Simulation summary

We ran a learned potential, on a structure that the potential relaxed and DFT didn't on YAl3S6 (P63mc) and found that its volume of the MLFF-optimized structure without DFT optimization is 33.88 Å^3/atom, its MLFF formation energy E_form of the MLFF-optimised structure without DFT re-optimisation is -1.543 eV/atom and its ML-potential decomposition energy (negative if stable, structure relaxed by the potential and not by DFT) is 69 meV/atom.

In experiments on LiPt2 (Fd-3m), the volume is 18.29 Å³/atom (diffraction). When trigonal Li-Pt compound LiPt2 (P-3m1, No. 164) is calculated with a learned potential, on a structure that the potential relaxed and DFT didn't, the volume of the MLFF-optimized structure without DFT optimization is 14.03 Å^3/atom, the MLFF formation energy E_form of the MLFF-optimised structure without DFT re-optimisation is -0.309 eV/atom and the ML-potential decomposition energy (negative if stable, structure relaxed by the potential and not by DFT) is 137 meV/atom.